Computed values

Calculations on Al_Sn in HfSnS4 [P-3m1, no. 164] (16.7% Al doping) with r2SCAN+D3(BJ) yield a lattice constant a of 3.632 Å, a lattice constant c of 22.98 Å, a mean distance from the doped site to its 6 nearest neighbours of 2.437 Å and a change in volume per atom of -3.078 %.
Calculations on NbFe2 [Fd-3m, no. 227] with DFT (PBEsol) yield a lattice constant a of 6.689 Å.
Calculations on Ca5Ir3O12 [P-62m] with DFT (PBEsol) yield a lattice constant a of 9.312 Å and a lattice constant c of 3.190 Å. In the lab, it shows a = 9.421, c = 3.194 Å (hexagonal spin-chain, single crystal, single-crystal X-ray diffraction).
Calculations on Zn_Cu (site 1 of 2) in BeCu2SnTe4 [I-4, no. 82] (site fraction 1/8) with r2SCAN meta-GGA yield a lattice constant a of 6.052 Å, a lattice constant c of 12.00 Å, a mean distance from the doped site to its 4 nearest neighbours of 2.668 Å and a change in volume per atom of 1.513 %.
With r2SCAN meta-GGA, we obtain for Ag_Fe (site 2 of 5) in Fe5Co2Ni [R3m, no. 160] (site fraction 1/20) a lattice constant a of 4.033 Å, a lattice constant c of 19.82 Å, a mean distance from the doped site to its 8 nearest neighbours of 2.560 Å and a change in volume per atom of 1.504 %.
Calculations on Pd_Ni (site 1 of 2) in Zr2Ni2P3 [P-1, no. 2] (site fraction 1/8) with r2SCAN meta-GGA yield a lattice constant a of 3.678 Å, a lattice constant b of 7.017 Å, a lattice constant c of 8.830 Å, a mean distance from the doped site to its 4 nearest neighbours of 2.343 Å and a change in volume per atom of 1.470 %.
Calculations on GaAl3P3As [Amm2] with r2SCAN meta-GGA yield a lattice constant a of 3.904 Å, a lattice constant b of 7.804 Å and a lattice constant c of 11.03 Å.
Calculations on WCo3Al2 [P4/mmm, no. 123] with r2SCAN meta-GGA yield a lattice constant a of 2.740 Å, a lattice constant c of 9.372 Å, a density of 9.783 g/cm³, a mean distance to the nearest neighbour of 2.459 Å and a shortest distance between two atoms of 2.423 Å.